DFT results

Formula, Symmetry, System, observed, Method, Smallest vertical quasi-particle gap at the G₀W₀ level with an r²SCAN reference [eV], r2SCAN-based G0W0 direct–fundamental gap difference [eV]
Ru4 Se7 Te1, "R3, no. 146", start: r²SCAN, -, G0W0 from r2SCAN, 0.68, 0.20
O2 S1 Y2, "P63/mmc, no. 194", -, -, G0W0 from r2SCAN, 4.77, 0.03
Sc2VO4(PO4), I-4m2, -, "ScV0.5P0.5O4 (alloy, I41/amd): band gap 3.46 eV (295 K, diffuse reflectance)", G0W0 from r2SCAN, 5.38, 0.00
Mg4 S1 Se3, "P-43m, no. 215", start: r²SCAN, -, G0W0 from r2SCAN, 4.77, 0.00
magnesium indium oxide MgIn2O4, "Imma, no. 74", start: r²SCAN, -, G0W0 from r2SCAN, 3.52, 0.00
Na3GaP2, Ibam, -, -, G0W0 from r2SCAN, 2.29, 0.11
Y3Mg2AlSi2O12, I41/acd, start: r²SCAN, -, G0W0 from r2SCAN, 6.87, 0.05
Hf1 O1 S1, "P213, no. 198", -, -, G0W0 from r2SCAN, 5.10, 0.74
bromapatite (Ca5(PO4)3Br), -, start: r²SCAN, -, G0W0 from r2SCAN, 7.71, 0.00
magnesium cadmium telluride Mg4CdTe5, "I-4, no. 82", start: r²SCAN, -, G0W0 from r2SCAN, 3.82, 0.00
Cs2 F3 O8 Rb3 Sr2 Ta2, "P-1, no. 2", start: r²SCAN, -, G0W0 from r2SCAN, 6.23, 0.00
tetragonal SrTiO3, "I4/mcm, no. 140", start: r²SCAN, "band gap 3.26 eV (perovskite, single crystal, 3 K, optical absorption)", G0W0 from r2SCAN, 3.64, 0.00
As1 S1 Si1, "Pnna, no. 52", start: r²SCAN, -, G0W0 from r2SCAN, 3.65, 0.23
CsNa2P11, R32, start: r²SCAN, -, G0W0 from r2SCAN, 3.38, 0.19
barium lutetium selenide BaLu2Se4, "Pnma, no. 62", start: r²SCAN, -, G0W0 from r2SCAN, 2.66, 0.00
WMo2Te6, Cmcm, start: r²SCAN, -, G0W0 from r2SCAN, 1.26, 0.15
Ge1 Li2 S1 Se2, "Cmc21, no. 36", start: r²SCAN, -, G0W0 from r2SCAN, 3.67, 0.20
I1 O4 Sr2 V1, "Pbcm, no. 57", start: r²SCAN, -, G0W0 from r2SCAN, 5.54, 0.02
Ag2 Al6 As1 P3 S4, "Pm, no. 6", start: r²SCAN, -, G0W0 from r2SCAN, 3.28, 0.00
PdPtS4, P21/c, start: r²SCAN, -, G0W0 from r2SCAN, 1.86, 0.71
anti-K2NiF4-type Ca4Bi2O, -, start: r²SCAN, -, G0W0 from r2SCAN, 2.26, 0.27
potassium tungsten oxide K2WO4, "C2/m, no. 12", start: r²SCAN, -, G0W0 from r2SCAN, 7.55, 0.22
K2PdSnS4, I4/mcm, start: r²SCAN, -, G0W0 from r2SCAN, 2.92, 0.16
zircon LuVO4, -, start: r²SCAN, band gap 3.87 eV (luminescence excitation spectra), G0W0 from r2SCAN, 5.15, 0.02